Compound & Symmetry & System & Theory & Remark & Highest-frequency Γ mode without LO–TO splitting [cm-1] & expt. \\
\hline
KAu2P2 & I4/mmm & - & PET-MAD-S 1.6 (machine-learned potential) & without LO-TO splitting & 386 & - \\
HfPbO$_4$ & #113 & - & r2SCAN meta-GGA & without LO-TO splitting & 748 & - \\
cubic Y2O3 & Ia-3 & - & HSE06 hybrid DFT & without LO-TO splitting & 596 & highest zone-centre phonon 592 cm⁻¹ (powder, Raman) \\
Cd4Zn2SeS3Te2 & C2 & -4.5% biaxial strain in the (001) plane & Stillinger-Weber (force field) & without LO-TO splitting & 439 & - \\